Calculated properties

| crystal | symmetry | observed | functional | result |
|---|---|---|---|---|
| Lu$_2$OSI$_2$ | P2$_1$/m, No. 11 | - | hybrid DFT (HSE06) | calculated min. direct gap 3.70 eV |
| PbGa$_2$S$_4$ | I4, No. 79 | PbGa2S4 (Fddd): smallest direct gap = 2.91 eV (300 K, optical absorption) | hybrid DFT (HSE06) | calculated min. direct gap 3.32 eV |
| KNa2BP2 | C2/m | - | r2SCAN+rVV10 | calculated min. direct gap 2.43 eV |
| wurtzite MgSe | P63mc | MgSe (zincblende, F-43m): band gap = 4.0 eV | hybrid DFT (HSE06) | calculated min. direct gap 3.69 eV |
| alpha-YSF | P4/nmm | - | hybrid DFT (HSE06) | calculated min. direct gap 2.26 eV |
| BiInO$_4$ | Cmmm, No. 65 | - | hybrid DFT (HSE06) | calculated min. direct gap 0.73 eV |
| rutile tin dioxide | - | band gap = 3.6 eV (n-type), band gap = 3.7 eV (rutile, 0 K), density = 6950 kg/m³ (tetragonal, 293 K) | hybrid DFT (HSE06) | calculated min. direct gap 2.93 eV; calculated E$_{gap}$ with SO coupling 2.94 eV; mass density 6.94 g/cc; formation energy ΔE$_{cp}$ relative to the most competing phases -459 meV/atom |
| YBi$_2$O$_4$I | P4/mmm, No. 123 | - | hybrid DFT (HSE06) | calculated min. direct gap 2.76 eV |
| LiZnInS2 | R3m | - | DFT (r2SCAN) | calculated min. direct gap 2.25 eV |
| Ac$_4$O$_5$Te | P$\bar{3}$m1, No. 164 | - | hybrid DFT (HSE06) | calculated min. direct gap 1.92 eV; mass density 8.70 g/cc; formation energy ΔE$_{cp}$ relative to the most competing phases 76 meV/atom |
| Ag$_2$GeS$_3$ | Cmc2$_1$, No. 36 | smallest direct gap = 2.13 eV (powder, UV-vis diffuse reflectance) | hybrid DFT (HSE06) | calculated min. direct gap 1.80 eV |
| La$_2$WO$_6$ | Ccce, No. 68 | - | hybrid DFT (HSE06) | calculated min. direct gap 4.72 eV |
| Rb3TaO4 | P-1 | - | hybrid DFT (HSE06) | calculated min. direct gap 5.29 eV |
| NaTaO$_2$ | R3m, No. 160 | - | hybrid DFT (HSE06) | calculated min. direct gap 2.78 eV |
| Ba$_3$Ge$_2$O$_4$Te$_3$ | R3m, No. 160 | band gap = 2.08 eV (trigonal) | hybrid DFT (HSE06) | calculated min. direct gap 2.15 eV |
| PtSn$_3$SiO$_4$ | R3m, No. 160 | - | hybrid DFT (HSE06) | calculated min. direct gap 0.87 eV |
| K$_2$PdCl$_6$ (potassium hexachloropalladate(IV)) | Fm$\bar{3}$m, No. 225 | - | hybrid DFT (HSE06) | calculated min. direct gap 2.47 eV; mass density 2.73 g/cc; formation energy ΔE$_{cp}$ relative to the most competing phases -38 meV/atom |
| Ba3Sc2O5Cl2 | I4/mmm | - | hybrid DFT (HSE06) | calculated min. direct gap 5.45 eV |
| CsBrF$_2$ | P4/mmm, No. 123 | - | hybrid DFT (HSE06) | calculated min. direct gap 4.17 eV |
| Li2ZnW2N4 | P3m1 | - | hybrid DFT (HSE06) | calculated min. direct gap 1.44 eV |
| CaBr$_2$O$_4$ | C2/m, No. 12 | - | hybrid DFT (HSE06) | calculated min. direct gap 2.88 eV |
| K$_5$(NO$_2$)(OH)$_4$ | P1, No. 1 | - | HSE06+D3 | calculated min. direct gap 4.22 eV; mass density 2.22 g/cc; formation energy ΔE$_{cp}$ relative to the most competing phases 25 meV/atom |
| K$_3$LiAu$_2$P$_2$ | C2/m, No. 12 | - | hybrid DFT (HSE06) | calculated min. direct gap 1.40 eV |
| RbNbS$_3$ | Cmc2$_1$, No. 36 | - | hybrid DFT (HSE06) | calculated min. direct gap 0.91 eV |
| BaAl2O4 | R3 | BaAl2O4 (P63): optical gap = 6.5 eV (roughly, at 10 K, by ultraviolet excitation spectroscopy, on a powder) | hybrid DFT (HSE06) | calculated min. direct gap 5.70 eV |
| KLaGeSe$_4$ | P2$_1$, No. 4 | - | hybrid DFT (HSE06) | calculated min. direct gap 2.59 eV |
| K$_2$AgNbO$_4$ | Amm2, No. 38 | - | hybrid DFT (HSE06) | calculated min. direct gap 3.49 eV |
| LaBr$_4$O$_2$(ClO$_2$) | P$\bar{1}$, No. 2 | - | hybrid DFT (HSE06) | calculated min. direct gap 2.41 eV |
| Pb$_2$OS | P2$_1$/m, No. 11 | - | hybrid DFT (HSE06) | calculated min. direct gap 1.60 eV |
| Sn$_3$SeS$_2$ | P3$_1$, No. 144 | - | hybrid DFT (HSE06) | calculated min. direct gap 0.37 eV; calculated E$_{gap}$ with SO coupling 0.32 eV |
| A-type yttria | P$\bar{3}$m1, No. 164 | Y2O3 (cubic, Ia-3): band gap = 5.6 eV | hybrid DFT (HSE06) | calculated min. direct gap 6.10 eV |
| Tl$_3$(OH)$_2$Cl | C2/m, No. 12 | - | vdW-DF-cx | calculated min. direct gap 1.53 eV |